AgLaTa2O7 [P4/mmm, no. 123] by MACE-MPA-0+D3(BJ) (machine-learned potential) => cell volume per atom 14.9 A^3/atom
WMoGe2Si2 [P4mm, no. 99], -0.5% uniaxial strain along [110] by DFT (PBE) => cell volume per atom 14.5 A^3/atom
ordered Mg0.2Zn0.8Se [R3m, no. 160] by DFT (PBE) => cell volume per atom 24.2 A^3/atom
SnS2 [Fd-3m] by PET-MAD-S 1.6 (machine-learned potential) => cell volume per atom 23.6 A^3/atom
Cr3GaB4 [Pmmm, no. 47] by DFT (PBEsol) => cell volume per atom 8.5 A^3/atom
AlB2N3 [Cmc21, no. 36], at 4 GPa by r2SCAN meta-GGA => cell volume per atom 7.1 A^3/atom
CuPt-ordered InGaSb2 [R3m], +0.75% biaxial strain in the (0001) plane by DFT (PBEsol) => cell volume per atom 31.9 A^3/atom
GaScO3 [R-3, no. 148] by PET-OMat-S (machine-learned potential) => cell volume per atom 11.0 A^3/atom
ordered Sn0.5Si0.5O2 [P63mc, no. 186] by SevenNet-0 (machine-learned potential) => cell volume per atom 22.8 A^3/atom
AuGaTe2 [R-3m, no. 166] by PBE+D3 => cell volume per atom 24.4 A^3/atom
Li2IrIn [F-43m, no. 216] by rev-vdW-DF2 => cell volume per atom 15.7 A^3/atom [measured: Li2IrIn (Fm-3m): volume 17.01 Å³/atom (diffraction)]
Hf2Zr2C3N [R3m, no. 160], -0.75% uniaxial strain along [0001] by MACE-MPA-0 (machine-learned potential) => cell volume per atom 12.6 A^3/atom
anatase titanium(IV) oxide [I41/amd, no. 141], at 4 GPa by DFT (PBEsol) => cell volume per atom 11.1 A^3/atom [measured: TiO2 (I41/amd) at ambient pressure: volume 11.35 Å³/atom (298 K, diffraction)]
AuCu2Cl3 [P3m1, no. 156] by PET-OMAD-S (machine-learned potential) => cell volume per atom 19.7 A^3/atom
ordered Mg0.5Zn0.5O [R-3m, no. 166], -1% uniaxial strain along [1-100] by DFT (PBEsol) => cell volume per atom 9.5 A^3/atom
GaB2N2P [Cm, no. 8], at 15 GPa by rev-vdW-DF2 => cell volume per atom 10.5 A^3/atom